Computed values

## ordered Mg0.5Zn0.5O [Pmc21], uniaxially strained by +3% along [100], zero transverse strain
hybrid DFT (HSE06) results
calculated band-gap energy: 3.71 eV
experimental value: Mg0.5Zn0.5O (alloy): band gap 4.5 eV (film, metastable solid solution)

## zinc monoxide (ZnO) [P42/mnm]
hybrid DFT (HSE06) results
calculated band-gap energy: 2.56 eV
experimental value: ZnO (hexagonal): band gap 3.3 eV (4 K, direct)

## In2Ga3Al3N8 [Pm], [001], [010] shear strain component = +3.38%
HSE06@PBE results
calculated band-gap energy: 2.08 eV

## CoMgCr4O8 [F-43m]
HSE03 results
remark: not the ground state
calculated band-gap energy: 3.77 eV

## HgTe [F-43m], +1.6% uniaxial strain along [001]
revPBE+D3(BJ) results
calculated band-gap energy: 0.00 eV
experimental value: unstrained HgTe (F-43m): band gap 0 eV (a semimetal, at an unstated temperature)

## Ba2SrTi3O9 [P3m1]
PBEsol0 results
calculated band-gap energy: 4.59 eV

## SrTiO3 [R3m]
WC results
calculated band-gap energy: 1.92 eV
experimental value: SrTiO3 (Pm-3m): band gap 3.2 eV (bulk)

## Sc2Pd3Al3 [P-4m2]
DFT (PBEsol) results
calculated band-gap energy: 0.00 eV

## SnO, sheet
DFT (r2SCAN) results
calculated band-gap energy: 3.38 eV

## Zn3MoN4 [P21]
HSE06@PBE results
calculated band-gap energy: 1.71 eV

## gallium monophosphide (GaP) [R-3m], -1% isotropic strain within the (11-20) plane
DFT (PBEsol) results
calculated band-gap energy: 0.66 eV
experimental value: unstrained GaP (zincblende, F-43m): band gap 2.25 eV (300 K)

## YSc2N3 [P-3m1]
SCAN results
calculated band-gap energy: 0.38 eV

## Ba2LaNbO6 [C2/m], -2.4% isotropic strain within the (001) plane
HSE06@PBE results
calculated band-gap energy: 4.92 eV

## VPtSe4 [P-3m1]
DFT (PBEsol) results
calculated band-gap energy: 0.00 eV

## ZnGaPS [R3m], -0.5% isotropic strain within the (0001) plane
DFT (PBEsol) results
calculated band-gap energy: 1.77 eV

## Al6N5P [P3m1]
DFT (PBE) results
calculated band-gap energy: 0.00 eV